GGA-PBE gives NaTiNBr (space group R3m) a density of states within about 0.2 eV of the Fermi energy of 0.333 states/eV per atom, a Fermi-surface average of v<sub>F</sub> of 1.842 10⁵ m/s, a spin polarisation near the Fermi level of 51.48 % and a largest single-site spin moment (m<sub>max</sub>) of 1.018 μ_B. HSE predicts that ordered Cd<sub>0.5</sub>Zn<sub>0.5</sub>Se<sub>0.5</sub>Te<sub>0.5</sub> (space group R3m) has a calculated minimum vertical band gap of 0.925 eV. GGA-PBE predicts that CuAu-ordered InGaP2 (space group P-4m2) (+1% biaxial strain in the (001) plane) (remark: doubtful) has a static dielectric constant κ of 15.0. DFT-LDA gives PdNi (space group R-3m) (initial structure: CuPt type) a net spin moment of 0.50 μB/atom. TPSS gives monoclinic MoNP3W (space group Cm, No. 8) a calculated band gap E<sub>g</sub> of 0.00 eV. GGA-PBE gives Sc4Ga3AlN8 (space group Pm) a conduction-band effective mass of 0.35 m₀. WC predicts that a two-dimensional structure of Cu<sub>2</sub>Sb<sub>2</sub>Se<sub>5</sub> (isotropic in-plane strain of -1%) has a density of states within about 0.2 eV of the Fermi energy of 0.606 states/eV per atom. MACE-MPA-0 (machine-learned potential) gives CsKFe4As4 (space group Cmmm) (-2.25% uniaxial strain along [100]) an E<sub>strain</sub> of 3.028 meV per atom and a uniaxial stress σ (positive in tension) of -2.061 GPa. HSEsol gives ordered Sc<sub>0.5</sub>Al<sub>0.5</sub>N (space group P4/mmm) a calculated band gap E<sub>g</sub> of 1.67 eV. DFT-LDA gives a two-dimensional structure of Ga<sub>6</sub>TeSe<sub>2</sub>S<sub>3</sub> (remark: doubtful) a conduction band minimum below the vacuum level of 4.51 eV. SevenNet-l3i5 (machine-learned potential) predicts that ordered CdS<sub>0.8</sub>Se<sub>0.2</sub> (space group C2/m) (remark: without LO-TO splitting) has a highest-frequency Γ mode without LO–TO splitting of 249 1/cm. HSE predicts that rhombohedral AgBiSe2 (space group R-3m) (+1.6% biaxial strain in the (10-10) plane) has a calculated band gap E<sub>g</sub> of 0.69 eV. In experiments on unstrained AgBiSe2 (P-3m1), the band gap is 0.6 eV (at an unstated temperature).